DFT-PBE run on KBiS₂ [R3̄m], (112̄0)-oriented surface, 6.2 Å slab finished: calculated min. direct gap = 0.908 eV [experimental value: bulk KBiS2 (alloy, Fm-3m): band gap = 1.23 eV (diffuse reflectance)]
DFT-PBEsol run on ordered Sn₀.₅Si₀.₅O₂ [C222₁] finished: calculated min. direct gap = 3.022 eV
DFT-HSE06 run on PdSeS [Pca2₁], (010)-oriented surface, 11.4 Å slab (remark: doubtful: the step to a band edge, which was taken from another method's bands, may not hold here) finished: calculated min. direct gap = 0.328 eV [experimental value: bulk PdSeS (alloy, Pbca): band gap = 0.65 eV]
DFT-PBEsol run on K₂PtH₄ [I4/mmm], (100)-oriented surface, 8.5 Å slab finished: calculated min. direct gap = 2.728 eV
HSEsol run on 2H-SiC [P6₃mc], (101̄0)-oriented surface, 8.0 Å layer with hydrogen surface passivation finished: calculated min. direct gap = 4.126 eV [experimental value: bulk SiC (3C, F-43m): smallest direct gap = 6.0 eV (298 K)]
DFT-PBE run on YF3 [Pnma] finished: calculated min. direct gap = 7.710 eV
DFT-PBE run on α-RbAlF4 [P4/mbm], (100) surface, 7.8 Å film finished: calculated min. direct gap = 5.858 eV
revTPSS run on Cd₃SSeTe [Imm2], (100)-oriented surface, 8.9 Å slab finished: calculated min. direct gap = 1.315 eV
DFT-HSE06 run on As₂S₃ [P2₁/c], two-dimensional crystal, 1L nanosheet finished: calculated min. direct gap = 3.179 eV [experimental value: bulk As2S3 (phase not stated): smallest direct gap = 2.9 eV (single crystal, 10 K, strong direct-transition edge, optical absorption)]
HSE03 run on AlScGaN3 [I4mm] finished: calculated min. direct gap = 1.737 eV
DFT-PBEsol run on chalcopyrite MgSiN2 [I-42d], (110) surface, 8.2 Å film finished: calculated min. direct gap = 2.669 eV [experimental value: MgSiN2 (Pna21): smallest direct gap = 6.35 eV (film, optical transmittance)]
HSE06@PBE run on In₅AlN₆ [P31m], (101̄0)-oriented surface, 15.6 Å slab finished: calculated min. direct gap = 1.362 eV
rev-vdW-DF2 run on orthorhombic GeSe, two-dimensional crystal, 2-layer-thick film finished: calculated min. direct gap = 1.010 eV [experimental value: GeSe (Pnma): smallest direct gap = 1.52 eV (nanostructure, 4 layers, diffuse reflectance)]
DFT-r2SCAN run on RuTe2 [Pa-3], (001) surface, 6.4 Å film finished: calculated min. direct gap = 0.575 eV
HSE06@PBE run on RbO [Immm], (100)-oriented surface, 6.2 Å slab finished: calculated min. direct gap = 2.255 eV
HSE06@PBE run on Cd₂SnO₄ [Pbam], (010)-oriented surface, 10.0 Å slab finished: calculated min. direct gap = 2.021 eV
DFT-PBEsol run on BiPO₄ [Cmcm], (001)-oriented surface, 7.2 Å slab finished: calculated min. direct gap = 4.058 eV
HSE06@PBE run on NaCl-type BaO, (001)-oriented surface, 8.2 Å slab finished: calculated min. direct gap = 3.338 eV [experimental value: bulk BaO (NaCl type, Fm-3m): smallest direct gap = 3.98 eV (single crystal, 2 K, direct gap at X point)]
HSE03 run on KLaTi2O6 [I-42m], (100) surface, 5.5 Å film finished: calculated min. direct gap = 4.488 eV
HSEsol run on CdPdO₂ [Pmna], (110)-oriented surface, 3.5 Å slab finished: calculated min. direct gap = 1.918 eV
PBE0@PBE run on zinc-blende CdSe, (110)-oriented surface, 10.8 Å slab finished: calculated min. direct gap = 2.750 eV [experimental value: bulk CdSe (zincblende, F-43m): band gap = 1.67 eV]
DFT-PBE run on Ta2O5 [Cmmm], (110) surface, 11.0 Å film finished: calculated min. direct gap = 2.814 eV [experimental value: bulk Ta2O5 (Amm2): band gap = 4.0 eV (powder, diffuse reflectance)]
HSEsol run on ordered Hf₀.₅Ti₀.₅O₂, film, in (100) orientation,, about 12 Å thick, orientation given in the ordered crystal's axes, with selenium in place of the outermost oxygen finished: calculated min. direct gap = 2.279 eV
DFT-r2SCAN run on Sn₂ZnO₃ [C2/m], (100)-oriented surface, 8.9 Å slab finished: calculated min. direct gap = 2.384 eV
PW91 run on CuGaS₂ [Pmn2₁], (100)-oriented surface, 3.8 Å slab finished: calculated min. direct gap = 1.333 eV [experimental value: bulk CuGaS2 (chalcopyrite, I-42d): band gap = 2.4 eV (300 K)]
DFT-PBEsol run on Sc2O3 [C2/m], (100) surface, 5.6 Å film finished: calculated min. direct gap = 3.805 eV [experimental value: bulk Sc2O3 (Ia-3): band gap = 5.7 eV]
rSCAN run on ordered Ga₀.₅Al₀.₅N [R3̄m], (112̄0)-oriented surface, 7.3 Å slab finished: calculated min. direct gap = 0.179 eV
HSE06@PBE run on SnBiSbTe₄ [C2/m] finished: calculated min. direct gap = 0.640 eV
HSEsol run on NaBeAs [P6₃/mmc], (112̄0)-oriented surface, 5.7 Å slab finished: calculated min. direct gap = 1.959 eV
PBE0@PBE run on monoclinic ZrO₂ [P2₁/c], (100)-oriented surface, 5.1 Å slab finished: calculated min. direct gap = 5.988 eV [experimental value: bulk ZrO2 (monoclinic, P21/c): smallest direct gap = 5.3 eV (electron energy loss spectroscopy)]
HSE06@PBE run on In₂GaSe₃ [Cm] finished: calculated min. direct gap = 0.953 eV
HSEsol run on Pb3S2Se [Immm], (010) surface, 6.0 Å film finished: calculated min. direct gap = 1.964 eV